Calculated properties

With PBE, we obtain for the (112̄0) surface plane of InAlO₃ (indium aluminum oxide) [R3c] (5.2 Å thick) a mean nearest-neighbor separation of 1.927 Å, a film thickness (nucleus to nucleus) of 4.373 Å and a shortest nearest-neighbor distance of 1.844 Å. With PBE, we obtain for the (110) surface of Cs2SnBr2I4 [Imm2] (6.9 Å film) a mean nearest-neighbor separation of 3.025 Å, a film thickness (nucleus to nucleus) of 3.486 Å and a shortest nearest-neighbor distance of 2.676 Å. With PBE, we obtain for the (110) rutile-type silicon dioxide surface (5.9 Å thick) (remark: doubtful: it includes the strain energy of another functional's geometry) an E_surf of 0.92 J m-2. When SiO2 (amorphous) is measured, the mean surface energy is 0.259 J/m² (296 K, surface in air, HF solution calorimetry). Calculations on MnNiCl₄ (manganese nickel chloride) [Cmmm] with PBE yield a calculated maximum gap around the Fermi energy of 0.309 eV and a calculated electronic gap between occupied and empty levels of 0.130 eV. With HSE06@PBE, we obtain for a freestanding sheet of WSSe [Cm] (2-layer stack) (remark: doubtful) an ionization energy of 5.43 eV. With HSE06, we obtain for GeSi₂N₄ [P2₁/m] a calculated electronic band gap of 4.93 eV. With optB88-vdW, we obtain for the (010) MnP-type palladium monogermanide surface (3.6 Å thick) a mean density of states in a window of roughly ±0.4 eV centred on EF of 0.539 states/eV per atom. With LDA, we obtain for a neutral vacant O site (2-fold site) in a sheet of MgH₄ZnO₄ (20 atoms per supercell, pure elements as reference) (remark: doubtful: it includes the strain energy of another functional's geometry) a formation energy of 4.11 eV. Calculations on a freestanding sheet of CdI2-type hafnium diselenide (1 monolayer) with PBE+D3(BJ) yield a mean nearest-neighbor separation of 2.672 Å, a separation of the outermost nuclei along the surface normal of 3.165 Å and a lattice parameter along the a axis of 3.729 Å. Calculations on CaZrAl2Pb2 [I4mm] with PBEsol (remark: doubtful: it includes the strain energy of another functional's geometry) yield a heat of formation of -0.21 eV per atom. Calculations on the (110) ordered Ba₀.₅Sr₀.₅O surface [P4/mmm] (5.4 Å thick) with PBE+D4 yield an electron affinity of 1.22 eV. With PBE, we obtain for corundum-type vanadium(III) oxide a lattice parameter along the a axis of 4.859 Å, a cell parameter along the c axis of 14.33 Å, a density of 5.095 g cm⁻³, a mean nearest-neighbor separation of 1.972 Å and a shortest nearest-neighbor distance of 1.972 Å. Experiment gives it a = 4.99, c = 13.98 Å (karelianite) and a density of 5.0216 g/cm³ (karelianite, X-ray density). With r2SCAN, we obtain for the (100) α-potassium hydrogen difluoride surface (10.9 Å thick) a film thickness (nucleus to nucleus) of 9.891 Å and a shortest nearest-neighbor distance of 1.065 Å. Calculations on LuTiSi (lutetium titanium silicide) [P4/nmm] with r2SCAN yield a lattice parameter along the a axis of 3.971 Å and a cell parameter along the c axis of 7.374 Å. In the lab, it shows a = 3.974 Å (powder X-ray diffraction). Calculations on the (010) ordered InP₀.₆As₀.₄ surface [Cm] (8.6 Å thick) with r2SCAN yield an ionization energy of 5.34 eV. With PBEsol, we obtain for the (001) surface of WMo2 [Fmmm] (13.3 Å film) a mean nearest-neighbor separation of 2.665 Å, a film thickness (nucleus to nucleus) of 10.92 Å and a shortest nearest-neighbor distance of 2.642 Å. Calculations on ordered Si₀.₇₅Ge₀.₂₅ [P4̄m2] with PBE yield a density of 3.076 g cm⁻³, a mean nearest-neighbor separation of 2.386 Å, an average bond length from Ge to its 4 closest atoms of 2.415 Å and an average bond length from Si to its 4 closest atoms of 2.390 Å. Calculations on a Te dopant on an I site in antimony sulfide iodide (SbSI) [Pnma] (12.5% Te-doped) with PBE+D3(BJ) yield a net magnetic moment of the simulation cell (spin only) of 0.998 Bohr magnetons and a max. atomic spin moment ms of 0.337 Bohr magnetons. Calculations on BiSbS₃ [P2₁/m] with PBE+D3(BJ) yield a cell volume per atom of 24.8 Å³/atom. Calculations on GaAl₆BP₈ [F4̄3m] with GFN1-xTB (tight binding) yield a compression modulus of 77 GPa. With LDA, we obtain for Ga₄In₂PAs₅ [Pm] a heat of formation of -0.28 eV per atom. With PBE, we obtain for a freestanding sheet of GeSb₂Se₂Te₂ [R3m] (1 monolayer) (remark: doubtful) an electron affinity of 5.14 eV. Calculations on a neutral Cs interstitial in CsAg₂I₃ (cesium silver iodide) [Cmcm] (24 atoms per supercell, pure elements as reference) with MACE-MPA-0 (machine-learned potential) yield a formation energy of -1.44 eV. Calculations on a neutral vacant Y site in yttrium hexaboride (YB₆) [Pm3̄m] (calculated in a cell of 28 atoms) with LDA (remark: doubtful) yield a mean density of states in a window of roughly ±0.4 eV centred on EF of 0.059 states/eV per atom.